First-principles data

According to a Pourbaix diagram (r²SCAN+rVV10, with tabulated energies of ions and oxides), chalcopyrite copper gallium diselenide [I-42d, #122] has a peak proportion of atoms other than oxygen and hydrogen passing into solution or the gas phase in the −0.7 to 0.7 V window at pH 1 of 100 %, a volume ratio of oxygen-containing solid products to the parent phase at its least stable potential between −0.7 and 0.7 V at pH 1 of 0.0 and a max. ΔG_pbx (pH 1, −0.7 to 0.7 V) of 0.72 eV/atom.
According to a Pourbaix diagram (r²SCAN+rVV10, with tabulated energies of ions and oxides), Bi2TeSe2 [Pnma, #62] has a peak proportion of atoms other than oxygen and hydrogen passing into solution or the gas phase in the −0.7 to 0.7 V window at pH 1 of 100 %, a volume ratio of oxygen-containing solid products to the parent phase at its least stable potential between −0.7 and 0.7 V at pH 1 of 0.0 and a max. ΔG_pbx (pH 1, −0.7 to 0.7 V) of 0.63 eV/atom.
At the a Pourbaix diagram (r²SCAN, with tabulated energies of ions and oxides) level, tetragonal lead titanate shows a peak proportion of atoms other than oxygen and hydrogen passing into solution or the gas phase in the −0.7 to 0.7 V window at pH 1 of 100 %, a volume ratio of oxygen-containing solid products to the parent phase at its least stable potential between −0.7 and 0.7 V at pH 1 of 0.0 and a max. ΔG_pbx (pH 1, −0.7 to 0.7 V) of 0.47 eV/atom.
According to a Pourbaix diagram (r²SCAN, with tabulated energies of ions and oxides), orthorhombic perovskite strontium plumbate has a peak proportion of atoms other than oxygen and hydrogen passing into solution or the gas phase in the −0.7 to 0.7 V window at pH 1 of 100 %, a volume ratio of oxygen-containing solid products to the parent phase at its least stable potential between −0.7 and 0.7 V at pH 1 of 0.0 and a max. ΔG_pbx (pH 1, −0.7 to 0.7 V) of 1.47 eV/atom.
At the a Pourbaix diagram (r²SCAN, with tabulated energies of ions and oxides) level, thallium niobate [Ima2, #46] shows a peak proportion of atoms other than oxygen and hydrogen passing into solution or the gas phase in the −0.7 to 0.7 V window at pH 1 of 50 %, a volume ratio of oxygen-containing solid products to the parent phase at its least stable potential between −0.7 and 0.7 V at pH 1 of 0.0 and a max. ΔG_pbx (pH 1, −0.7 to 0.7 V) of 0.40 eV/atom.
At the a Pourbaix diagram (r²SCAN, with tabulated energies of ions and oxides) level, defect chalcopyrite mercury gallium selenide shows a peak proportion of atoms other than oxygen and hydrogen passing into solution or the gas phase in the −0.7 to 0.7 V window at pH 1 of 86 %, a volume ratio of oxygen-containing solid products to the parent phase at its least stable potential between −0.7 and 0.7 V at pH 1 of 0.0 and a max. ΔG_pbx (pH 1, −0.7 to 0.7 V) of 0.65 eV/atom.